DFT results

When tantalum tungsten molybdenum silicide (TaWMo2Si8) in Pmmm ((100) plane strained biaxially by +1.5%) is calculated with r2SCAN, the maximum distance from Si to its first-shell neighbors is 2.710 angstrom and the strain along the (100) plane normal is -1.018 %.
When GaAl2BN4 in P3m1 is calculated with HSE06@PBE, the calculated direct band gap is 4.854 eV.
When B2 TiRu in Pm-3m (uniaxially strained by +3% along [001]) is calculated with PBE, the D(E) averaged from about 0.2 eV below to about 0.2 eV above E_F is 0.276 states/eV per atom, the mean Fermi velocity ⟨v_F⟩ is 6.150 10⁵ m/s and the stress along the uniaxial loading direction (positive for tension) is 9.286 GPa.
We ran HSE06@PBE on gold lead sulfide (Au2PbS3) in Cc and found that its calculated VBM–CBM gap is 0.9 eV.
We ran PBE on tantalum niobium bismuth oxide (Ta2NbBiO10) in Pm (remark: doubtful) and found that its D(E) averaged from about 0.4 eV below to about 0.4 eV above E_F is 0.143 states/eV per atom.
When gallium aluminum arsenide (Ga2AlAs3) in I-4m2 is calculated with r2SCAN, the mean atomic volume is 23 Å3/atom.
We ran r2SCAN on a sheet of InSe (+1.6% uniaxial strain in its plane, at right angles to a shortest lattice vector) and found that its VBM depth below vacuum is 6.2 eV.
When beta-PbO2 in P42/mnm is calculated with MACE-MPA-0 (machine-learned potential), the mean atomic volume is 15 Å3/atom. As measured, it has a volume of 13.88 Å³/atom (diffraction).
We ran GFN1-xTB (tight binding) on GeSi11 in C222 and found that its calculated VBM–CBM gap is 0.0 eV.
We ran r2SCAN on intermetallic Au3Sn in Fm-3m and found that its heat of formation is 0.0 eV atom⁻¹.
We ran r²SCAN+rVV10 on GePdNi2Si4 in Pm (at the lattice parameters of PtPdNi2Si4) and found that its D(E) averaged from about 0.2 eV below to about 0.2 eV above E_F is 0.369 states/eV per atom.
When tin silicide (SnSi2) in C2/m is calculated with PBE, the mean atomic volume is 25 Å3/atom.
When ScInN2 in P4/mmm is calculated with PBEsol, the modulus of rigidity (Hill average) is 120.9 GPa, the Hill-averaged Young's modulus is 300.3 GPa, the C11 is 381.6 GPa, the C12 is 83.38 GPa and the C13 is 127.2 GPa.
We ran PBEsol on Ta2O5 in Cmmm (+2% biaxial strain in the (100) plane, other dimensions held) (remark: without LO-TO splitting) and found that its maximum zone-center phonon frequency (no LO-TO splitting) is 798 cm-1.
When lanthanum scandium indium nitride (LaSc4InN6) in C2/m is calculated with HSE06, the calculated VBM–CBM gap is 1.9 eV.
When a 2D form of GeP is calculated with r²SCAN+D3(BJ), the VBM depth below vacuum is 5.9 eV.
We ran PBE on strontium vanadium antimonide (SrVSb2) in I4/mmm (at the lattice parameters of SrVBi2) and found that its calculated VBM–CBM gap is 0.0 eV.
When cubic BaCl2 in Fm-3m (uniaxially strained by +1.5% along [001]) is calculated with PET-MAD-S 1.6 (machine-learned potential), the strain-induced change in total energy is 1.001 meV/atom and the stress along the uniaxial loading direction (positive for tension) is 0.635 GPa.
When intermetallic RuCo in Pm-3m is calculated with PW91, the D(E) averaged from about 0.2 eV below to about 0.2 eV above E_F is 1.628 states/eV per atom, the mean Fermi velocity ⟨v_F⟩ is 3.295 10⁵ m/s, the spin polarisation of the electronic states near the Fermi level is -50.29 % and the highest spin magnetic moment among all atomic sites is 1.330 μB.
When intermetallic CoAg2Cu in Ama2 (uniaxially strained by +2% along [010]) is calculated with PBEsol, the length of lattice vector a is 4.293 angstrom, the unit-cell edge length b is 9.740 angstrom, the unit-cell parameter c is 5.365 angstrom, the density is 10.01 g/cc, the average nearest-neighbour interatomic distance is 2.552 angstrom and the min. Cu–1NN distance is 2.496 angstrom.
We ran PBEsol on Pd2TeSe3 in P21 (+0.8% biaxial strain in the (010) plane) and found that its mean atomic volume is 21 Å3/atom.
When PbCaSb4O12 in P-31m is calculated with MACE-MPA-0 (machine-learned potential), the bulk modulus K is 93 GPa.
When NaCl-type GaN is calculated with PET-OMAD-S (machine-learned potential), the modulus of rigidity (Hill average) is 154.5 GPa, the Hill-averaged Young's modulus is 383.3 GPa, the E − E_WZ is 430.0 meV/atom, the Poisson's ratio (Voigt–Reuss–Hill average) is 0.241, the longitudinal sound velocity v_l (polycrystalline) is 7.826 km s⁻¹ and the S-wave velocity of the polycrystalline material is 4.573 km s⁻¹. Experimentally, GaN (P63mc) has a shear modulus of 118 GPa, a Young's modulus of 308 GPa (single crystal), a Poisson's ratio of 0.18 (single crystal, 298 K) and a transverse speed of sound of 4.44 km/s (from the single-crystal elastic constants). Experimentally, GaN (wurtzite, P63mc) has a longitudinal speed of sound of 8 km/s.
When NaNbO2S in P4/mmm (at a pressure of 20 GPa) is calculated with PBEsol, the mean atomic volume is 14 Å3/atom.
We ran LDA on In3P2Sb in P3m1 and found that its mean atomic volume is 28 Å3/atom.
We ran rev-vdW-DF2 on tungsten molybdenum telluride (WMoTe4) in P-6m2 (remark: doubtful) and found that its directional harmonic mean hole mass ⟨1/m_h*⟩⁻¹ is 1.419 mₑ.
When Ga2TeSe in R3m (at a pressure of 1 GPa) is calculated with PBE+D3(BJ) (remark: without LO-TO splitting), the maximum zone-center phonon frequency (no LO-TO splitting) is 293 cm-1.
When intermetallic YAu3 in Pm-3m is calculated with PET-OMat-S (machine-learned potential), the heat of formation is -0.6 eV atom⁻¹.
We ran HSE06 on cubic Ag2O in Pn-3m and found that its calculated VBM–CBM gap is 1.1 eV. Experiment gives Ag2O (Pn-3m) a band gap of 1.2 eV (300 K).
We ran PBEsol on intermetallic Ta2NbAl9 in Fmmm (uniaxial [001] strain of +1.6%, laterally clamped) and found that its D(E) averaged from about 0.4 eV below to about 0.4 eV above E_F is 0.189 states/eV per atom, its strain-induced change in total energy is 3.805 meV/atom and its stress along the uniaxial loading direction (positive for tension) is 4.689 GPa.
When intermetallic Co2ZnSn in P4/mmm (nonmagnetic calculation) is calculated with PBEsol, the length of lattice vector a is 3.022 angstrom, the unit-cell parameter c is 5.678 angstrom, the density is 9.672 g/cc and the average nearest-neighbour interatomic distance is 2.549 angstrom.
We ran PBE on intermetallic La2FeAl3 in R-3m and found that its magnetization M is 0.4 μB per atom.